According to DFT (LDA), Mg5HgO6 (space group P-6m2) has a calculated smallest direct gap of 0.387 eV.

According to SCAN0, rhombohedral ordered Mg0.4Cd0.6S (space group R-3m) (ε_biax = -1% in the (10-10) plane) has a calculated smallest direct gap of 3.408 eV.

According to DFT-PBEsol, ilmenite cadmium metastannate has a calculated smallest direct gap of 1.193 eV. When it is measured, the band gap is 3.07 eV (ilmenite).

According to hybrid DFT (HSE06), monoclinic Br1 H1 O1 Rb2 (space group P21/m) has a calculated smallest direct gap of 5.000 eV.

According to DFT-PBEsol, triclinic Br3 Cl1 Cs1 O1 V1 (space group P1) (constrained to the RbVOBr3Cl lattice) has a calculated smallest direct gap of 0.961 eV.

According to DD-RSH-CAM, beta-SrGeP2O8 has a calculated smallest direct gap of 9.423 eV.

At the HSEsol level, trigonal Mg1 O6 Te1 Ti1 (space group P312) shows a calculated smallest direct gap of 4.330 eV.

According to hybrid DFT (HSE06), orthorhombic caesium lead bromide (space group Pnma) (+1.2% axial strain in the [100] direction) has a calculated smallest direct gap of 3.860 eV.

According to hybrid DFT (HSE06), monoclinic Al2 As2 Ga1 In1 Sb2 (space group Pm) has a calculated smallest direct gap of 0.697 eV.

At the HSE03 level, trigonal Rb2 S4 Sc1 Y1 (space group P-3m1) shows a calculated smallest direct gap of 3.484 eV.

According to hybrid DFT (HSE06), rhombohedral ordered SnSe0.5S1.5 (space group R-3m) (ε_biax = -1.2% in the (0001) plane) has a calculated smallest direct gap of 1.598 eV.

At the HISS level, monoclinic ordered Ga0.5Al0.5Sb (space group C2/m) shows a calculated smallest direct gap of 1.224 eV.

At the GW (G₀W₀@HSE06) level, BeCd2Te3 (space group P3m1) shows a calculated smallest direct gap of 2.308 eV.

At the DFT (LDA) level, monoclinic Cl4 Na1 O1 Ta1 (space group C2) (-2.4% biaxial strain parallel to (100), zero out-of-plane strain) shows a calculated smallest direct gap of 2.575 eV.

According to hybrid DFT (HSE06), TaNO (space group C2/m) (-1.2% biaxial strain in the (100) plane) has a calculated smallest direct gap of 3.571 eV. Experiment gives unstrained TaNO (C2/m) a smallest direct gap of 2.59 eV (powder, optical).

According to DD-RSH-CAM, tetragonal Au1 Ba1 F1 Se1 (space group P4/nmm) has a calculated smallest direct gap of 1.515 eV.

According to hybrid DFT (HSE06), tetragonal ordered In0.6Al0.4As (space group I-4m2) (constrained to the In3Al2P5 lattice) has a calculated smallest direct gap of 1.630 eV.

According to hybrid DFT (HSE06), Ba2CaO3 (space group C2/c) (+3.6% shear strain between [001] and [010]) has a calculated smallest direct gap of 4.530 eV.

At the hybrid DFT (HSE06) level, tetragonal BeO (beryllium monoxide) (space group P42/mnm) (+4.5% axial strain along [100] at fixed cross-section) shows a calculated smallest direct gap of 8.772 eV. As measured, unstrained BeO (wurtzite, P63mc) has a band gap of 10.6 eV.

According to HSE06+D3(BJ), rhombohedral Cl6 Cu2 Sn1 (space group R3) has a calculated smallest direct gap of 2.416 eV, a hole mass (harmonic mean over directions) of 3.348 m_e, a shear modulus (Hill average) of 9.51 GPa, a Young's modulus (Hill average) of 24.88 GPa, an elastic constant C11 of 48.79 GPa and an elastic constant C12 of 23.07 GPa.

According to hybrid DFT (HSE06), InGa5P6 (space group Pmm2) has a calculated smallest direct gap of 2.204 eV.

At the hybrid DFT (HSE06) level, rhombohedral Al1 B1 P2 (space group R3m) (shear strain of +2.4% between the [1-100] and [0001] directions) shows a calculated smallest direct gap of 2.388 eV.

According to hybrid DFT (HSE06), rhombohedral Cd1 Hg2 Se5 Zn2 (space group R3m) has a calculated smallest direct gap of 0.796 eV.

At the HISS+SOC level, rhombohedral Cd1 Ga4 P4 Se1 (space group R3m) (shear strain of +3.6% between the [1-100] and [11-20] directions) shows a calculated smallest direct gap of 2.357 eV.

According to OFR2, Tl2ThSnS4 (space group P2/m) has a calculated smallest direct gap of 1.261 eV.

At the DFT-PBEsol level, rhombohedral SrSiO3 (strontium metasilicate) (space group R3m) (constrained to the SrCO3 lattice) shows a calculated smallest direct gap of 2.062 eV.

At the hybrid DFT (HSE06) level, monoclinic Cu1 F6 Ga1 Li2 (space group C2/m) shows a calculated smallest direct gap of 4.503 eV.

According to SCAN0, orthorhombic As2 In5 P1 Sb2 (space group Imm2) has a calculated smallest direct gap of 0.926 eV.

At the DFT (r2SCAN) level, Ga3In2P4Sb (space group Imm2) (on the lattice of Ga3In2As4Sb) (remark: doubtful: the gap is so narrow that the bands may be crossed or inverted) shows a calculated smallest direct gap of 0.071 eV.

According to sX-LDA, monoclinic Cu1 Li5 O4 (space group C2/m) (ε_biax = -1.5% in the (100) plane) has a calculated smallest direct gap of 3.365 eV.

At the AM05 level, Y2S2Se (space group Immm) (+6.75% shear strain between [010] and [100]) shows a calculated smallest direct gap of 2.072 eV.

At the GW (G₀W₀@PBE) level, Li2SnN2 (space group P-3m1) shows a calculated smallest direct gap of 3.171 eV.